1. Rb4SnGe3Sb2Bi2 in Cm: hybrid DFT (HSE06) volume per atom 36.5 Å³/atom
2. MoCo in P4/mmm: PET-OMat-S (machine-learned potential) volume per atom 12.9 Å³/atom
3. NbSSe in P3m1: rVV10 volume per atom 21.6 Å³/atom
4. Ag3Zn in Pm-3m: PET-MAD-S 1.6 (machine-learned potential) volume per atom 16.5 Å³/atom
5. HgS2Sn in P6_3mc: r²SCAN+rVV10 volume per atom 26.0 Å³/atom
6. orthorhombic B2Os: AM05 volume per atom 9.0 Å³/atom [experimental value: volume = 9.14 Å³/atom (diffraction)]
7. IrLaSn3 in I4mm: DFT (r2SCAN) volume per atom 25.3 Å³/atom
8. Mg2LaCuP3 in P63/mmc: DFT (r2SCAN) volume per atom 22.2 Å³/atom
9. tetragonal FeSi2: GAM volume per atom 11.7 Å³/atom [experimental value: volume = 12.88 Å³/atom (diffraction)]
10. CuRhSi2Zr in I-4m2: DFT-PBEsol volume per atom 14.5 Å³/atom
11. Al3V2 in C2/m, +2% uniaxial strain along [001]: PET-OMAD-S (machine-learned potential) volume per atom 14.4 Å³/atom
12. CaGe2Mg5O2 in Imm2: DFT-PBEsol volume per atom 15.9 Å³/atom